With PET-OMat-S (machine-learned potential), we obtain for C5SiN8 in R-3m a cell volume per atom of 6.9 Å³ per atom. Calculations on InGa7Se8 in P3m1 (-3% biaxial strain in the (0001) plane) with HSE06@PBE yield a computed bandgap of 1.83 eV. With PET-OMat-S (machine-learned potential), we obtain for BiP6 in C2/m (+1.5% uniaxial strain along [001]) a cell volume per atom of 20.1 Å³ per atom. With SevenNet-l3i5 (machine-learned potential), we obtain for 2H-GaAs (at 1 GPa) a cell volume per atom of 23.4 Å³ per atom. Measurements on GaAs (F-43m) at ambient pressure find a volume of 22.59 Å³/atom (diffraction). Calculations on Nb2AgCu in P4mm with PET-MAD-S 1.6 (machine-learned potential) yield a single-crystal elastic constant C44 of 54.36 GPa and a Poisson's ratio from the Hill-averaged bulk and shear moduli of 0.409. Calculations on Y3TlZnP4 in P-43m with r²SCAN yield a harmonic mean of the directional hole effective masses of 0.805 mₑ, a Hill shear modulus of 8.95 GPa, a Young's modulus (Voigt–Reuss–Hill average) of 25.07 GPa, a single-crystal elastic constant C11 of 63.27 GPa and a single-crystal elastic constant C12 of 31.69 GPa. Calculations on Pb2ZrHfO6 in P4mm (on the lattice of Pb2ZrTiO6) with r²SCAN yield a conduction-band effective mass of 0.34 mₑ. With PET-OMat-S+D3(BJ) (machine-learned potential), we obtain for AlInN2 in P-4m2 a lowest zone-centre optic mode frequency (negative when imaginary) of 204.1 cm-1. With GGA-PBE, we obtain for hexagonal La2O3 in P-3m1 (+2% uniaxial strain along [0001]) a ⟨ε_⊥⟩ of -0.479 %. Calculations on NiPt in P-6m2 (+3.6% uniaxial strain along [0001]) with vdW-DF-C09 yield a total magnetic moment per atom of 0.52 Bohr magnetons per atom. Measurements on unstrained NiPt (disordered, Fm-3m) find a saturation moment per atom of 0.25 μB (disordered, vibrating sample magnetometer). With r²SCAN, we obtain for Ca2CoAsO6 in C2/m a total magnetic moment per atom of 0.00 Bohr magnetons per atom. With PET-OMat-S (machine-learned potential), we obtain for SnSi3C2Ge2 in Cm (-2% uniaxial strain along [100]) a cell volume per atom of 16.8 Å³ per atom.